* Al$_{2}$O$_{7}$Si$_{2}$ (P$\bar{3}$1m), fluorine interstitial: the study of a defect (r²SCAN, against HSE06's band edges, with one trapped carrier's self-interaction removed) energy of formation of the defect with the Fermi energy at the gap centre, in the growth limit that favours it 1.83 eV, E$_{f}$(F_i) at E$_{F}$ = E$_{VBM}$ + E$_{g}$/2 with μ_F at its elemental value -1.32 eV
* AlNTa$_{3}$ (131) surface (Cmcm): r2SCAN surface energy γ 2.26 J/m^2
* Hf$_{2}$O$_{6}$Zr (Pbcn): HSE06 atomic volume 12.3 A^3/atom
* boron phosphide (P6$_{3}$mc), start: r²SCAN: GW (G0W0 from r²SCAN) calculated band gap 2.23 eV; vs observed: BP (F-43m): band gap = 2.0 eV (300 K)